At the HSE06+D3 level, SrO4Br2 (space group Ccce) (with the lattice vectors of SrO4Cl2) shows a computed Eg^dir of 3.462 eV.

Experimentally, Ga2AlN3 (alloy, P63mc) has a band gap of 4.09 eV (film, photoluminescence peak). At the HSE06 level, Ga2AlN3 (space group P3m1) (at p = 5 GPa) shows a computed Eg^dir of 3.816 eV.

At the HSE06 level, SiN (space group Pnnm) shows a computed Eg^dir of 3.365 eV.

According to r²SCAN, Ge5Si (space group I-4m2) (+0.8% biaxial strain in the (001) plane) has a computed Eg^dir of 0.624 eV.

At the revPBE0 level, CuSi2P3 (space group Imm2) (-2% biaxial strain in the (100) plane) shows a computed Eg^dir of 0.866 eV.

According to HISS, Al5P3BiSb (space group R3m) has a computed Eg^dir of 0.897 eV.

According to PBE0, ordered AlP0.25As0.75 (space group P-4m2) (+3% equibiaxial strain in (001)) has a computed Eg^dir of 2.599 eV.

According to RS-DDH, YScF6 (space group Fm-3m) has a computed Eg^dir of 12.39 eV.

At the HSE06 level, ordered PbSnSeS0.5Te0.5 (space group Cm) (+3% equibiaxial strain in (001)) shows a computed Eg^dir of 0.684 eV, an E_strained − E_unstrained of 7.985 meV per atom and an average in-plane stress (tensile positive) of 1.418 GPa.

In experiments on ZnTe (P63mc), the band gap is 2.3 eV (nanostructure, micro-photoluminescence of single nanowires at room temperature). According to LDA, wurtzite ZnTe (space group P63mc) (+2.25% shear strain between [1-100] and [11-20]) has a computed Eg^dir of 0.982 eV.

At the HSE06 level, ordered Mg0.8Cd0.2S (space group I-4m2) shows a computed Eg^dir of 3.743 eV and a reciprocal of the direction-averaged inverse hole effective mass of 0.808 mₑ.

At the HSE06 level, Ba2Sc2O5 (space group P4/mmm) shows a computed Eg^dir of 2.980 eV.

According to PBE0, NaCuHgSnS4 (space group I-4) has a computed Eg^dir of 1.984 eV.

At the PBE0 level, Hf2N2S (space group P-3m1) (+0.75% uniaxial strain along [0001]) shows a computed Eg^dir of 3.756 eV.

When Sb2O3 (orthorhombic, Pccn) is measured, the optical gap is 3.3 eV. At the LDA level, Sb2O3 (space group P21/c) shows a computed Eg^dir of 2.226 eV.

According to LDA, Ge2O3 (space group R-3) has a computed Eg^dir of 3.442 eV.

According to HISS, LaAlWO6 (space group P312) has a computed Eg^dir of 5.340 eV.

According to LDA, B2CS (space group I-42d) has a computed Eg^dir of 1.199 eV.

At the HSE06 level, ZrGeO4 (space group C2/m) shows a computed Eg^dir of 5.823 eV.

According to HSE06, BeZnSeTe (space group P3m1) (at p = 1 GPa) has a computed Eg^dir of 2.352 eV.

At the LDA level, ordered WSe1.5Te0.5 (space group P3m1) (+3% equibiaxial strain in (0001)) shows a computed Eg^dir of 0.872 eV.

Experiment gives In2S3 (β, tetragonal, spinel type, I41/amd) a smallest direct gap of 2.03 eV. At the HSE06 level, γ-In2S3 (space group P-3m1) shows a computed Eg^dir of 1.986 eV.

According to LDA, NaGaO2 (space group R-3m) (+1% biaxial strain in the (0001) plane) has a computed Eg^dir of 3.467 eV.

At the DD-RSH-CAM level, LaTe2 (space group C2/m) shows a computed Eg^dir of 1.319 eV.